Calculated properties

According to DFT-PBEsol, tetragonal Fe3Co2Cu7 (P-4m2, #115) has a volume of 11 Å3/atom.
According to SevenNet-l3i5 (machine-learned potential), a sheet of WMoTe4 (+1% biaxial strain in its plane) has a softest optical mode frequency at q = 0 (negative if unstable) of 52.64 cm-1.
According to DFT-r2SCAN, orthorhombic HfTi2VSi4 (Pmm2, #25) (under an applied pressure of 8 GPa) has a near-Fermi-level density of states (DOS, window half-width ≈ 0.2 eV) of 0.463 states/eV per atom.
At the PBE+D3(BJ) level, monoclinic MoReS4 (Pm, #6) shows a near-Fermi-level density of states (DOS, window half-width ≈ 0.2 eV) of 0.470 states/eV per atom.
According to CHGNet 0.3.0 (machine-learned potential), orthorhombic MnTiO4 (Cmmm, #65) ((100) biaxial strain, ε = +2.4%) has an E_strain of 12.56 meV/atom and a direction-averaged in-plane stress σip (positive for tension) of 8.155 GPa.
At the HSEsol level, Y3Sc2Al3N8 (Cm) shows a calculated lowest direct bandgap of 2.386 eV.
According to DFT-PBE, MnFe3Pt4 (I4/mmm) (on the lattice of MnFe3Ni4) has a total magnetic moment per atom of 1.3 μ_B/atom.
At the DFT-PBEsol level, hexagonal Co3Zn2O8 (P6_3mc, #186) ((0001) in-plane biaxial strain of +1%, no out-of-plane cell relaxation) shows a largest on-site spin moment of 0.612 Bohr magnetons, an E_strain of 2.136 meV/atom and a direction-averaged in-plane stress σip (positive for tension) of 4.555 GPa.
According to PET-OMAD-S (machine-learned potential), tetragonal BaYAs (I4/mmm, #139) ((110) biaxial strain, ε = +1%) has a volume of 28 Å3/atom.
At the DFT (LDA) level, rhombohedral Hf2CAs (R-3m, #166) shows a near-Fermi-level density of states (DOS, window half-width ≈ 0.2 eV) of 0.358 states/eV per atom and a ⟨vF⟩ of 6.028 10⁵ m/s.
At the DFT-PBE level, orthorhombic AsTaO4 (Cmmm, #65) (P-1 symmetry prior to optimization) shows a formation energy per atom of -2.0 eV per atom.
According to MACE-MPA-0 (machine-learned potential), cubic AuInV4Se8 (F-43m, #216) has a Hill-averaged shear modulus GH of 13.38 GPa, an isotropic Young's modulus in the Voigt–Reuss–Hill (VRH) scheme of 37.59 GPa, a single-crystal elastic constant C11 of 76.91 GPa, a single-crystal elastic constant C12 of 60.03 GPa and a single-crystal elastic constant C44 of 18.22 GPa.
At the LAK level, GaScIn2N4 (Cm) shows a volume of 12 Å3/atom.
According to SCAN, orthorhombic Ga2SbAs3 (Imm2, #44) (remark: doubtful: it includes the strain energy of another functional's geometry) has a formation energy per atom of 0.0 eV per atom.
According to PET-OMat-S (machine-learned potential), hexagonal ScGa3C3 (P6_3/mmc, #194) has a volume of 12 Å3/atom.
At the PET-OMat-S (machine-learned potential) level, MnFe4 (Fmmm) shows a volume of 11 Å3/atom.
At the EAM (force field) level, Fe (I4/mmm) (+2.4% uniaxial strain along [001], other dimensions held) (remark: doubtful) shows an E_strain of 2.734 meV/atom and a σ (uniaxial, tension positive) of 2.964 GPa.
At the PBE+D3(BJ) level, trigonal Ta2WMoSe8 (P3m1, #156) (ε = +1.5% along [11-20], all other strain components zero) shows a near-Fermi-level density of states (DOS, window half-width ≈ 0.4 eV) of 0.351 states/eV per atom, an E_strain of 2.217 meV/atom and a σ (uniaxial, tension positive) of 2.451 GPa.
According to DFT-r2SCAN, tetragonal PbTi2SnO6 (P4/mmm, #123) (remark: doubtful: it includes the strain energy of another functional's geometry) has a formation energy per atom of -2.5 eV per atom.
At the DFT (LDA) level, B2NAs (P-4m2) shows a single-crystal elastic constant C44 of 210.7 GPa, a Poisson's ratio (Voigt–Reuss–Hill average) of 0.164, an empirical-model Hv of 27.75 GPa, a polycrystalline longitudinal sound velocity of 9.630 km s⁻¹, a polycrystalline shear wave velocity of 6.107 km s⁻¹ and an elastic-constant Debye temperature TD of 950.5 K.
According to PET-OMAD-S (machine-learned potential), monoclinic K2As4S7 (C2/c, #15) has a K0 of 19 GPa.
According to DFT-PBE, hexagonal MgO (magnesium oxide) (P6_3mc, #186) has a static dielectric constant of 6. In the lab, MgO (cubic, Fm-3m) shows a static permittivity of 9.6.
According to MACE-MPA-0 (machine-learned potential), tetragonal Ba2LaCu2TaO8 (P4/mmm, #123) has a volume of 14 Å3/atom. Experiment gives it a volume of 13.55 Å³/atom (diffraction).
According to DFT-PBEsol, hexagonal Sn3Si3P8 (P-6, #174) has a volumetric mass density of 3.318 g/cm^3, a mean nearest-neighbour (NN) spacing of 2.331 Å, a lattice parameter a of 10.15 Å, a unit-cell parameter c of 3.859 Å and a mean Sn-site bond distance (CN = 4) of 2.521 Å.
At the AM05 level, CdHgS2 (Cm) (+1% uniaxial strain along [100]) shows a volume of 26 Å3/atom.
At the DFT-PBE level, hexagonal HfN (hafnium nitride) (P6_3/mmc, #194) (uniaxial [0001] strain of +1.6%) shows a softest optical mode frequency at q = 0 (negative if unstable) of 130.1 cm-1.
According to SCAN, hexagonal Mg3S2Se (P-6m2, #187) has a volume of 19 Å3/atom.
According to PBE+D3(BJ), trigonal Sn4S3Se5 (P3m1, #156) (same cell size and shape as Mo4S3Se5) has a mean nearest-neighbour (NN) spacing of 2.673 Å and a mean Sn-site bond distance (CN = 6) of 2.745 Å.
At the DFT-PBE level, trigonal CuGaO2 (copper gallium oxide) (P3m1, #156) shows a volume of 13 Å3/atom. Experiment gives CuGaO2 (R-3m) a volume of 11.32 Å³/atom (diffraction).
According to PW91, tetragonal tungsten(VI) oxide (P4/nmm, #129) (remark: doubtful) has an effective mass of electrons of 0.25 m_0. Experimentally, WO3 (P21/c) has an electron mass of 0.9 m_e (298 K, approximate value).
At the MACE-MPA-0 (machine-learned potential) level, cubic MnTe2 (manganese ditelluride) (Pa-3, #205) ((110) in-plane biaxial strain of +3%, no out-of-plane cell relaxation) shows an E_strain of 9.149 meV/atom and a direction-averaged in-plane stress σip (positive for tension) of 1.899 GPa.
At the HSE06@PBE level, Hg4SiS6 (Cc) shows a calculated electronic band gap of 1.3 eV.